Within rVV10, 1T-CCl$_2$Gd$_2$ (remark: without LO-TO splitting) is found to have an ω$_{max}$(Γ) of 479 1/cm.
F$_4$MgRbTl [I4mm] (+2.4% biaxial strain in the (001) plane) was studied in DFT (PBEsol) (remark: without LO-TO splitting), where its ω$_{max}$(Γ) equals 452 1/cm.
InN$_8$Sc$_7$ [I4/mmm] was studied in r2SCAN meta-GGA (remark: without LO-TO splitting), where its ω$_{max}$(Γ) equals 635 1/cm.
Be$_2$P$_3$SbSn$_2$ [C2] was studied in PET-OMat-S (machine-learned potential) (remark: without LO-TO splitting), where its ω$_{max}$(Γ) equals 550 1/cm.
LuAl2Si2 [P-3m1] was studied in PET-OMat-S (machine-learned potential) (remark: without LO-TO splitting), where its ω$_{max}$(Γ) equals 371 1/cm.
HTeTl [P$\bar{1}$] was studied in r²SCAN+rVV10 (remark: doubtful: it relaxed to a cell whose proportions differ from the given one's by over 8%; without LO-TO splitting), where its ω$_{max}$(Γ) equals 4335 1/cm.
As measured, CaSi2 (layered Zintl phase, R-3m) has a highest zone-centre phonon of 415 cm⁻¹ (powder, Raman spectroscopy). calcium disilicide [P4$_3$32] was studied in PET-OMAD-S (machine-learned potential) (remark: without LO-TO splitting), where its ω$_{max}$(Γ) equals 466 1/cm.
ClLiO$_2$ [Cmcm] was studied in DFT (PBEsol) (remark: without LO-TO splitting), where its ω$_{max}$(Γ) equals 837 1/cm.
Within r2SCAN meta-GGA, ScSnTe [P4/nmm] (-1% biaxial strain in the (001) plane) (remark: without LO-TO splitting) is found to have an ω$_{max}$(Γ) of 188 1/cm.
W$_2$Zr$_3$ [I4/mmm] (on the lattice of Ta3W2) was studied in r2SCAN meta-GGA (remark: without LO-TO splitting), where its ω$_{max}$(Γ) equals 244 1/cm.
Within DFT-LDA, ZnHg3S4 [R3m] (remark: without LO-TO splitting) is found to have an ω$_{max}$(Γ) of 330 1/cm.
CsPbSe3 [P-1] was studied in r2SCAN meta-GGA (remark: without LO-TO splitting), where its ω$_{max}$(Γ) equals 247 1/cm.